First-principles data

Formula; Space group; Case; Method; Remark; Result; measured
HfTiZr2O8; I-42m; vanadium-on-Hf substitution, 1 of 5 replaced; LDA+U; -; "calculated largest gap near EF 2.009 eV; calculated energy gap between occupied and unoccupied states 2.009 eV"; -
InGaTe2; -; sheet; DFT-HSE06; -; "calculated largest gap near EF 2.112 eV; calculated energy gap between occupied and unoccupied states 2.112 eV"; -
α-Si3N4; P31c; C substituting for N (site 2 of 4), 1 in 16; HSE06+D3(BJ); doubtful: a missing or small moment may come from starting with too little spin, or none; "calculated largest gap near EF 3.818 eV; calculated energy gap between occupied and unoccupied states 0.000 eV; total spin magnetic moment of the cell 0.000 μ_B; maximum local spin moment 0.000 μ_B"; undoped Si3N4 (P31c): optical gap 5.6 eV (powder, diffuse reflectance edge)
KSn2Cl5; I4/mcm; In substituting for Sn, 12.5% In; DFT-HSE06; -; "calculated largest gap near EF 1.490 eV; calculated energy gap between occupied and unoccupied states 1.308 eV; total spin magnetic moment of the cell 1 μ_B; maximum local spin moment 0.271 μ_B"; -
α-LiAlO2; R-3m; -; HSE06@PBE; -; "calculated largest gap near EF 8.011 eV; calculated energy gap between occupied and unoccupied states 8.011 eV"; -
In2S3; P61; -; DFT-PBEsol; -; "calculated largest gap near EF 1.663 eV; calculated energy gap between occupied and unoccupied states 1.663 eV"; In2S3 (β, I41/amd): band gap 2.1 eV (indirect)
ZrSnS3Se; P3m1; -; PBE+D3(BJ); -; "calculated largest gap near EF 0.523 eV; calculated energy gap between occupied and unoccupied states 0.523 eV"; -
Sn2GeSiO8; Imm2; -; DFT-r2SCAN; -; "calculated largest gap near EF 2.497 eV; calculated energy gap between occupied and unoccupied states 2.497 eV"; -